Simulation summary

compound, space group, system, functional, remark, result, expt.
ordered In₀.₅Ga₀.₅Se, "P3m1, no. 156", +1.5% uniaxial strain along [11-20], PBEsol+D3(BJ), doubtful: the gap is so narrow that the bands may be inverted, reciprocal of the direction-averaged inverse hole effective mass 0.075 m0, -
layered LiNiO₂, "R3̄m, no. 166", -, PBE, -, mean density of states in a window of roughly ±0.2 eV centred on E_F 0.592 states/eV per atom; ⟨v_F⟩ 1.638 10⁵ m/s; spin polarization around the Fermi energy 100 %; largest on-site spin moment 0.789 Bohr magnetons, -
ScB₃N₄, "Imm2, no. 44", -, LDA, -, mean density of states in a window of roughly ±0.2 eV centred on E_F 0.192 states/eV per atom, -
Fe₃GaN, "Pm3̄m, no. 221", -, PET-OMat-S (machine-learned potential), -, V/N 10.3 Å3/atom, -
ZrSiO₄, "P2₁, no. 4", on the lattice of ZrTiO4, PBEsol, doubtful, reciprocal of the direction-averaged inverse hole effective mass 1.953 m0, -
PbO, -, "2D sheet, -1% biaxial strain in its plane", HSE06@PBE, -, electron affinity 1.82 eV, -
Ti₇NiSi₈, "Pm, no. 6", -, SevenNet-l3i5 (machine-learned potential), -, incompressibility 154 GPa, -
C14 TiZn₂, -, -, PBEsol, -, V/N 14.4 Å3/atom, volume 15.19 Å³/atom (diffraction)
PbCdSSe, "R3m, no. 160", -, SevenNet-l3i5 (machine-learned potential), without LO-TO splitting, maximum zone-center phonon frequency (no LO-TO splitting) 193 1/cm, -
NbSSe, "P3̄m1, no. 164", -, PBE+D3(BJ), -, V/N 19.4 Å3/atom, -
Si₂GeSb₄, "P2₁/m, no. 11", -, PET-OMAD-S (machine-learned potential), -, enthalpy of formation 0.34 eV per atom, -
HfRu₂NiSi₄, "Pm, no. 6", -, PET-OMat-S (machine-learned potential), -, min. optical phonon freq. at Γ (imag. as negative) 80.10 1/cm, -
CoNi2Cu, P2/m, -, revPBE, -, mean density of states in a window of roughly ±0.2 eV centred on E_F 1.292 states/eV per atom; ⟨v_F⟩ 2.416 10⁵ m/s; spin polarization around the Fermi energy -73.13 %; largest on-site spin moment 1.677 Bohr magnetons, -
NbReS₄, -, "2D sheet, +0.8% biaxial strain in its plane", HSE06@PBE, -, electron affinity 4.32 eV, -
YLuSe₂F₂, "R3̄m, no. 166", -, PBEsol, -, V/N 20.1 Å3/atom, -
PNbS₄, "I4̄, no. 82", +2% biaxial strain in the (001) plane, SevenNet-l3i5 (machine-learned potential), without LO-TO splitting, maximum zone-center phonon frequency (no LO-TO splitting) 386 1/cm, -
In4N2PSb, Cm, +2% biaxial strain in the (001) plane, LDA, -, V/N 22.0 Å3/atom, -
TiMoN₂, "P3̄m1, no. 164", -, LDA, -, enthalpy of formation -1.40 eV per atom, -
ordered Zr₀.₂₅Hf₀.₇₅Si, "Pm, no. 6", -, PBE, -, density ρ 8.868 g/cm3; mean distance to the closest neighbouring atom 2.595 angstrom; a-axis lattice constant 5.265 angstrom; unit-cell edge length b 3.793 angstrom; c-axis length 6.930 angstrom; cell angle beta (conventional cell) 90.09 degrees, -
WNb, Pm-3m, -, LDA, -, mean density of states in a window of roughly ±0.2 eV centred on E_F 0.592 states/eV per atom; ⟨v_F⟩ 8.146 10⁵ m/s, -
NbWO4, -, sheet, PBEsol, -, mean density of states in a window of roughly ±0.2 eV centred on E_F 0.331 states/eV per atom, -
ilmenite CdTiO₃, "R3̄, no. 148", +2% biaxial strain in the (0001) plane, LDA, -, V/N 11.7 Å3/atom, unstrained CdTiO3 (R-3): volume 11.85 Å³/atom (diffraction)
Cu₃In₅Al, "P3m1, no. 156", -, PW91, doubtful: it includes the strain energy of another functional's geometry, enthalpy of formation 0.00 eV per atom, -
InGa₂Al₂P₅, "R3m, no. 160", +1.5% biaxial strain in the (11-20) plane, PBEsol, -, V/N 21.7 Å3/atom, -